Calculated properties

ordered Hf0.5Zr0.5SeTe in C2/m, atomically thin sheet, 2 layers by PBE+D3(BJ) => cleavage energy E_cl 0.5 J/m^2
Mo4NbTa2 in Fmm2 by DFT (PBEsol) => DOS within ~0.4 eV of E_F 0.669 states/eV per atom
sodium hydrosulfide in P21/m by r2SCAN meta-GGA => atomic volume 17 Å³/atom
Sc2PBr2Cl in Pmmm by DFT (PBE) => bulk modulus B 57 GPa
Hf4C3N in Pm-3m by DFT (PBE) => crystallographic density D_x 12.78 g/cm^3, mean nearest-neighbour distance 2.315 Å, a 4.631 Å, average bond length from N to its 6 closest atoms 2.315 Å, average bond length from C to its 6 closest atoms 2.315 Å
Sn2CuPt in P-3m1, (11-20) surface plane, 8.2 Å film by DFT (PBE) => DOS within ~0.2 eV of E_F 0.526 states/eV per atom
VNbO5 in Cm, (010) surface plane, 9.3 Å film by DFT (PBEsol) => ionization energy 6.6 eV
CuAu2Pt3 in C2/m by DFT (PBEsol) => computed band gap E_g 0.0 eV
lanthanum yttrium oxide in P21/m, (010) surface plane, 7.5 Å film by vdW-DF-C09 => electron affinity (EA) 0.9 eV
antimony telluride in Pnma, atomically thin sheet, 1 layer by DFT-LDA => formation energy per atom 0.0 eV/atom
HfO2, (001) film, about 10 Å thick by HSE06@PBE => electron affinity (EA) 3.0 eV
Al3Ga2ScN6 in C2/m by PET-OMat-S (machine-learned potential) => bulk modulus B 219 GPa
SnVNb2O8 in Imm2 by DFT (PBEsol) (remark: doubtful: the cell and its end members may not have kept one structure) => energy relative to the composition-weighted average of VSn3O8 and Nb3VO8 in their Immm forms 11.45 meV/atom
WTaSi2C4 in P3m1, P substitutional on C (next to 3 Si and 1 Ta), 1 in 16 by DFT (PBE) => DOS within ~0.4 eV of E_F 0.323 states/eV per atom
epsilon-Ti2N in P42/mnm by DFT (PBE) => atomic volume 12 Å³/atom [measured: volume 12.37 Å³/atom (diffraction)]
TaWS2Se2 in P3m1, Br substituting for Se (next to 3 W), 1 in 8 by PBE+D3(BJ) => energy of substitution 0.7 eV